## LaNiO2 (P4/mmm), P = 15 GPa
MACE-MPA-0 (machine-learned potential) results
volume: 12.3 Å³ per atom

## germanium tetraiodide (I-42m)
r²SCAN+D3(BJ) results
volume: 43.9 Å³ per atom
measured: GeI4 (Pa-3): volume = 42.02 Å³/atom (diffraction)

## Ba2CuSi2O7 (P-421m), P = 2 GPa
r²SCAN+rVV10 results
volume: 14.8 Å³ per atom
measured: Ba2CuSi2O7 (P-421m) at ambient pressure: volume = 15.19 Å³/atom (diffraction)

## Cd2MgS2Se (Imm2)
PET-MAD-S 1.6 (machine-learned potential) results
volume: 25.5 Å³ per atom

## TiNi2Al (Fm-3m), +1.6% biaxial strain in the (001) plane
MACE-MPA-0 (machine-learned potential) results
volume: 12.8 Å³ per atom

## Ba2GaO4 (I4/mmm)
HSE06 results
volume: 15.2 Å³ per atom

## ordered Mg0.5Zn0.5O (Cm)
PET-OMat-S (machine-learned potential) results
volume: 12.3 Å³ per atom

## ordered ScTe0.5Se0.5 (P4/mmm)
PBEsol results
volume: 22.2 Å³ per atom

## Zr4NO (I41md), -3% uniaxial deformation along [001]
r²SCAN results
volume: 15.8 Å³ per atom

## Pt2CuGa (P4/mmm)
r²SCAN results
volume: 14.0 Å³ per atom

## BaRh3Zn2 (P6/mmm)
HSE06 results
volume: 18.1 Å³ per atom

## Al3B3N4As2 (P3m1), biaxially strained by -0.5% in the (0001) plane
r²SCAN+rVV10 results
volume: 11.2 Å³ per atom

## FeZn6Ga6 (C2/m)
r²SCAN results
volume: 15.4 Å³ per atom

## LuAu2 (P6/mmm)
r²SCAN results
volume: 20.5 Å³ per atom

## Mo3Pd5 (Pmm2)
r²SCAN results
volume: 15.1 Å³ per atom

## VPt7 (Fm-3m)
CHGNet 0.3.0 (machine-learned potential) results
volume: 15.3 Å³ per atom